First-principles data

* monoclinic MoSi4Ti3 (space group Pm, No. 6): PET-OMat-S (machine-learned potential) volume 14.7 Å³/atom
* trigonal Cu2GaInO4 (space group P-3m1, No. 164): PBE+U+D3(BJ) volume 12.6 Å³/atom
* rhombohedral CdMgTe2 (space group R3m, No. 160), (0001) biaxial strain, ε = +1.5%: PET-OMat-S (machine-learned potential) volume 36.1 Å³/atom
* Ta6Mo (space group C2/m), +1% uniaxial strain along [010]: SevenNet-0 (machine-learned potential) volume 17.9 Å³/atom
* monoclinic MgPb3S2Se2 (space group Cm, No. 8): PBEsol volume 25.0 Å³/atom
* monoclinic O8Si3Sn (space group C2, No. 5), (001) biaxial strain, ε = -1.5%: MACE-MPA-0 (machine-learned potential) volume 16.6 Å³/atom
* orthorhombic CoGe2Ni (space group Pmc21, No. 26): SevenNet-0 (machine-learned potential) volume 13.3 Å³/atom
* ZrSnSe4 (space group Cmmm), at 6 GPa: PBEsol volume 24.5 Å³/atom
* cubic Cl6SnTl2 (space group Fm-3m, No. 225), (110) biaxial strain, ε = +0.8%: PET-MAD-S 1.6 (machine-learned potential) volume 28.3 Å³/atom [experiment: unstrained Cl6SnTl2 (Fm-3m): volume 27.53 Å³/atom (diffraction)]
* monoclinic B2CoFe (space group P21/m, No. 11): PBEsol volume 7.6 Å³/atom
* tetragonal Mn3Sn (space group I4/mmm, No. 139): PBEsol volume 13.6 Å³/atom [experiment: Mn3Sn (P63/mmc): volume 15.77 Å³/atom (diffraction)]
* rhombohedral Co2NbSb2Sc (space group R3m, No. 160): PBEsol volume 17.6 Å³/atom
* Cu2ZnSnS4 (space group P4mm): LDA volume 18.8 Å³/atom [experiment: Cu2ZnSnS4 (I-4): volume 20.02 Å³/atom (293 K, diffraction)]
* monoclinic CaEuMn4P4 (space group P2/m, No. 10), (001) biaxial strain, ε = +1.6%: MACE-MPA-0 (machine-learned potential) volume 17.4 Å³/atom
* hexagonal AlMn2P3 (space group P-6m2, No. 187), under 9 GPa: PBEsol volume 12.6 Å³/atom
* monoclinic Ge2NiPt5Si (space group Pm, No. 6): PBE volume 15.0 Å³/atom